DFT results

ScGa6InN8 [P-42m] was studied in GFN1-xTB (tight binding), where its elastic stiffness coefficient c44 equals 55.04 GPa.
Within PET-MAD-S 1.6 (machine-learned potential), TiZrHfN3 [P3m1] is found to have a formation energy of -1.94 eV atom⁻¹.
Ru2SrSnO6 [Imm2] was studied in SevenNet-0 (machine-learned potential), where its Voigt–Reuss–Hill shear modulus equals 39.45 GPa, its aggregate Young's modulus Y (VRH) equals 106.5 GPa, its polycrystalline Poisson's ratio ν (Hill average) equals 0.350, its polycrystalline longitudinal sound velocity equals 5.077 km/s, its aggregate shear-wave velocity VS equals 2.438 km/s and its Debye temperature ΘD from the average sound velocity equals 350.5 K.
cubic germanium(II) telluride [Fm-3m] was studied in GGA-PBEsol, where its V/N equals 25.6 Å³ per atom. In the lab, it shows a volume of 27.27 Å³/atom (diffraction).
Within GW (G0W0 from PBE), Mg3SSe2 [P3m1] is found to have a theoretical E_gap of 3.89 eV.
Al4P3Sb [Cm] was studied in r2SCAN meta-GGA, where its V/N equals 22.5 Å³ per atom.
Within PET-OMAD-S (machine-learned potential), zinc-blende CdTe [F-43m] (+1.5% biaxial strain in the (001) plane) is found to have a strain energy of 1.803 meV/atom and a half-trace of the in-plane stress tensor (compression negative) of 0.581 GPa.
Within SevenNet-0 (machine-learned potential), V2CaSrO6 [P4/mmm] is found to have an elastic stiffness coefficient c44 of 62.34 GPa.
Cu2SSe [P3m1] was studied in revPBE, where its electronic density of states near the Fermi level (within about 0.4 eV) equals 0.308 states/eV per atom.
Within DFT-LDA, SnC (tin monocarbide) [P6_3/mmc] is found to have a V/N of 19.6 Å³ per atom.
CuIrV2Sc2 [P4/mmm] was studied in GGA-PBEsol, where its electronic density of states near the Fermi level (within about 0.2 eV) equals 0.817 states/eV per atom.
AlGaP2 [P3m1] was studied in GFN1-xTB (tight binding), where its V/N equals 21.9 Å³ per atom.
Within PBE+D3(BJ), HgSc2O2Te2 [R3m] is found to have a V/N of 21.8 Å³ per atom.
Mg2Ti3O8 [P63mc] (+0.75% uniaxial strain along [0001]) was studied in rigid-ion Morse (force field), where its V/N equals 11.3 Å³ per atom.
MnCdTe2 [Cm] (-1.5% uniaxial strain along [100]) was studied in GGA-PBE, where its theoretical E_gap equals 1.13 eV. When unstrained MnCdTe2 (alloy, F-43m) is measured, the band gap is 2.1 eV (293 K, optical absorption edge).
FePb2Tl2O6 [I4/mmm] was studied in vdW-DF-cx, where its electronic density of states near the Fermi level (within about 0.4 eV) equals 0.398 states/eV per atom, its near-EF spin polarization equals -16.68 % and its largest on-site spin moment equals 2.713 μB.
Hg6PAs [P-6m2] was studied in r2SCAN meta-GGA, where its electronic density of states near the Fermi level (within about 0.2 eV) equals 0.394 states/eV per atom.
Within r2SCAN meta-GGA, Mg7Li [P-6m2] (remark: without LO-TO splitting) is found to have an ω_max(Γ) of 301 cm^-1.
Ga2BAl3N6 [P31m] (+1% biaxial strain in the (0001) plane) was studied in HSE06@PBE, where its theoretical E_gap equals 4.58 eV.
Within GGA-PBEsol, MnFeAl2 [P4/mmm] (-0.5% uniaxial strain along [100]) is found to have a net spin moment of 0.62 Bohr magnetons per atom. In experiments on unstrained MnFeAl2 (alloy, Pm-3m), the saturation moment per atom is 0.4725 μB (5 K, vibrating sample magnetometry).
SrH2 (strontium dihydride) [Fm-3m] was studied in PET-OMat-S (machine-learned potential) (remark: without LO-TO splitting), where its ω_max(Γ) equals 850 cm^-1.
willemite-II trisilicon tetranitride was studied in revPBE, where its theoretical E_gap equals 4.18 eV. Experiment gives Si3N4 (amorphous) a band gap of 5.0 eV (298 K).
Ta2HfV2C5 [Immm] (+1.6% biaxial strain in the (010) plane, other dimensions held) was studied in r2SCAN meta-GGA, where its half-trace of the in-plane stress tensor (compression negative) equals 11.02 GPa.
Within MACE-MPA-0 (machine-learned potential), Ta3CN2 [P-6m2] is found to have a formation energy of -0.79 eV atom⁻¹.